Cs$_{2}$BaSrTe$_{2}$F$_{2}$ (space group P4mm), at 6 GPa; DFT (LDA); calculated minimum direct band gap 1.117 eV
Zr$_{6}$CoSe$_{2}$ (space group P$\bar{6}$2m); PBEsol+DMFT; largest screened d-shell local moment in the paramagnetic phase 0.119 Bohr magnetons; largest instantaneous d-electron local moment 1.454 Bohr magnetons; quasiparticle mass enhancement 1.047
Zr$_{3}$TiO$_{8}$ (space group I$\bar{4}$2m), +1.6% biaxial strain in the (001) plane; optB88-vdW (remark: doubtful); electron band mass 1.49 mₑ
Cr2B3 (space group Cmcm); DFT (PBEsol); N(E) within ~0.2 eV of E$_{F}$ 0.628 states/eV per atom; G$_{H}$ 213.3 GPa; Young's modulus E in the Hill approximation 522.2 GPa; Poisson's ratio ν$_{H}$ in the Hill approximation 0.224; longitudinal wave velocity of the polycrystalline aggregate 10.06 km s⁻¹; S-wave velocity of the polycrystalline material 6.000 km s⁻¹
SrMg$_{2}$AgSi (space group I4mm); SevenNet-0 (machine-learned potential) (remark: without LO-TO splitting); maximum zone-center phonon frequency (no LO-TO splitting) 241 cm^-1
C$_{10}$Br$_{8}$N$_{2}$ (space group P2$_{1}$/c), at 2 GPa; DD-RSH-CAM; calculated energy gap 4.25 eV
C$_{4}$H$_{5}$N$_{3}$O$_{2}$ (space group P1), +2% uniaxial strain along [010]; r²SCAN+D3(BJ) (remark: doubtful); electron band mass 3.49 mₑ
Tl2SiS3 (space group C2/m); hybrid DFT (HSE06); volumetric mass density 5.209 g cm⁻³; average distance from each atom to its closest neighbor 2.434 Å; cell parameter a 12.86 Å; lattice parameter b 6.739 Å; unit-cell edge length c 9.411 Å; conventional unit cell angle β 123.6 degrees; vs experiment: Tl2SiS3 (triclinic, P-1): density 5.62 g/cm³ (calculated from lattice parameters, X-ray)
Pt3Ag5 (space group R-3m); EAM (force field); cell volume per atom 15.5 Å³ per atom
VSn3S7Se (space group P3m1); MVS; magnetic moment per atom 0.08 Bohr magnetons per atom
NbO (space group I$\bar{4}$m2); rSCAN; N(E) within ~0.4 eV of E$_{F}$ 0.626 states/eV per atom
hexagonal close-packed Ni, -2% biaxial strain in the (10-10) plane; MEAM (force field); cell volume per atom 10.7 Å³ per atom; vs experiment: unstrained Ni (Fm-3m): volume 10.94 Å³/atom (293 K, diffraction)